DFT results

- RbSbF<sub>6</sub> (Fm-3m): DD-r²SCANH with spin-orbit coupling smallest vertical gap relative to the band gap E<sub>g</sub>, both from DD-r2SCANH 0.00 eV
- Zn<sub>2</sub>MnBa<sub>2</sub>P<sub>2</sub>O<sub>2</sub> (I4/mmm): r2SCAN meta-GGA (remark: the magnetic order is undecided) total magnetic moment per atom 0.00 Bohr magnetons per atom
- MnTlP<sub>3</sub>O<sub>9</sub> (Pnma): r2SCAN meta-GGA D<sub>calc</sub> 3.88 g/cm³, energy above the convex hull of competing phases -10 meV atom⁻¹, cohesive energy (E<sub>coh</sub>) 5.14 eV per atom
- Ga<sub>2</sub>Mg<sub>4</sub>Y<sub>2</sub>Si (Pm): r2SCAN meta-GGA D<sub>calc</sub> 3.82 g/cm³, energy above the convex hull of competing phases 30 meV atom⁻¹, cohesive energy (E<sub>coh</sub>) 3.27 eV per atom, electronic density of states at the Fermi level N(E<sub>F</sub>) 0.11 per eV per atom
- SnCdAs<sub>2</sub> (P-4m2): r2SCAN meta-GGA K<sub>0</sub> 55 GPa
- HgNa<sub>4</sub>As<sub>2</sub> (R-3m): G0W0 from r²SCAN offset of the lowest direct bandgap above the fundamental bandgap in one-shot GW before excitonic corrections 0.19 eV
- IrFe<sub>3</sub>Sb<sub>8</sub> (P2/m): r2SCAN meta-GGA (remark: the magnetic order is undecided) maximum local magnetic moment 2.12 μB, saturation magnetic polarisation J<sub>s</sub> 0.11 T, absolute DOS spin polarization at E<sub>F</sub> 8 %, E(lowest non-FM order) − E(FM) -24 meV per magnetic atom
- Rb<sub>2</sub>O<sub>2</sub> (Immm): r²SCAN+rVV10 G-modulus 11 GPa, Young's modulus (Y) 29 GPa
- HgTl<sub>2</sub>S<sub>2</sub> (C2/m): r²SCAN+rVV10 D<sub>calc</sub> 7.99 g/cm³, energy above the convex hull of competing phases 48 meV atom⁻¹, cohesive energy (E<sub>coh</sub>) 2.63 eV per atom
- LuPdSn (P-62m): r2SCAN meta-GGA D<sub>calc</sub> 10.65 g/cm³, energy above the convex hull of competing phases -99 meV atom⁻¹, cohesive energy (E<sub>coh</sub>) 4.82 eV per atom, electronic density of states at the Fermi level N(E<sub>F</sub>) 0.36 per eV per atom
- TcNa<sub>2</sub>O<sub>2</sub> (C2/m): r2SCAN meta-GGA V/N 13.5 Å^3/atom
- Pb2YbF6 (P-62m): r2SCAN meta-GGA (remark: the magnetic order is undecided) maximum local magnetic moment 0.41 μB, saturation magnetic polarisation J<sub>s</sub> 0.04 T, absolute DOS spin polarization at E<sub>F</sub> 90 %, E(lowest non-FM order) − E(FM) 0.0 meV per magnetic atom
- B<sub>32</sub>O<sub>27</sub>S<sub>14</sub> (P1): r²SCAN+rVV10 G-modulus 38 GPa, Young's modulus (Y) 93 GPa
- BPO<sub>4</sub> (C222<sub>1</sub>): DD-r²SCANH calculated VBM–CBM gap 11.52 eV
- NO<sub>3</sub>Br (Cmc2<sub>1</sub>): vdW-DF2 D<sub>calc</sub> 2.65 g/cm³
- AgPb2YSe4 (C2/m): r²SCAN+rVV10 D<sub>calc</sub> 7.26 g/cm³, cohesive energy (E<sub>coh</sub>) 4.08 eV per atom
- ZnGeF<sub>6</sub> (Fdd2): HSE06 hybrid DFT V/N 14.5 Å^3/atom
- AlGd<sub>2</sub>BC<sub>2</sub> (R-3m): r2SCAN meta-GGA total magnetic moment per atom 0.00 Bohr magnetons per atom
- MnCdCs<sub>2</sub>F<sub>6</sub> (Fm-3m): r2SCAN meta-GGA G-modulus 31 GPa, Young's modulus (Y) 81 GPa
- rock salt BiSm: r²SCAN+rVV10 formation enthalpy -1.19 eV per atom [expt.: formation enthalpy = -215.9 kJ/mol, or -1.119 eV/atom (powder, 300 K, direct isoperibolic reaction calorimetry)]
- Y2Rh3Ge (R-3m): r2SCAN meta-GGA D<sub>calc</sub> 8.77 g/cm³, energy above the convex hull of competing phases -13 meV atom⁻¹, cohesive energy (E<sub>coh</sub>) 5.67 eV per atom, electronic density of states at the Fermi level N(E<sub>F</sub>) 0.53 per eV per atom
- PtBiS (C2/c): r²SCAN+rVV10 total magnetic moment per atom 0.00 Bohr magnetons per atom
- AlIrLa (P4/nmm): GGA-PBE calculated VBM–CBM gap 0.00 eV
- FeMnAcSrO<sub>6</sub> (F-43m): r²SCAN+U E(lowest non-FM order) − E(FM) 10 meV per magnetic atom
- HfBaF<sub>6</sub> (Cmme): r2SCAN meta-GGA total magnetic moment per atom 0.00 Bohr magnetons per atom
- EuCa<sub>4</sub>O<sub>5</sub> (I4/m): r2SCAN meta-GGA maximum local magnetic moment 6.60 μB, saturation magnetic polarisation J<sub>s</sub> 0.57 T, absolute DOS spin polarization at E<sub>F</sub> 93 %, E(lowest non-FM order) − E(FM) 4 meV per magnetic atom
- ordered Cs<sub>0.5</sub>Na<sub>0.5</sub>TaO<sub>3</sub> (Fm-3m): r2SCAN meta-GGA G-modulus 129.7 GPa, Young's modulus (Y) 321 GPa
- ReO (Pm-3m): GGA-PBE formation enthalpy -0.43 eV per atom
- C<sub>4</sub>N<sub>4</sub>Te<sub>4</sub> (C2/m): HSE06+D3 calculated E<sub>g</sub>^dir 1.65 eV, D<sub>calc</sub> 4.69 g/cm³, energy above the convex hull of competing phases 637 meV atom⁻¹
- rock salt RbCl: r²SCAN+rVV10 D<sub>calc</sub> 2.86 g/cm³, cohesive energy (E<sub>coh</sub>) 3.35 eV per atom [expt.: density = 2.8057 g/cm³ (273 K), cohesive energy = 151.6 kcal/mol]
- SnKCsI<sub>6</sub> (I-4): r²SCAN+rVV10 calculated E<sub>g</sub>^dir 0.86 eV
- MgTaO<sub>4</sub>H (Pm): r2SCAN meta-GGA G-modulus 87 GPa, Young's modulus (Y) 214 GPa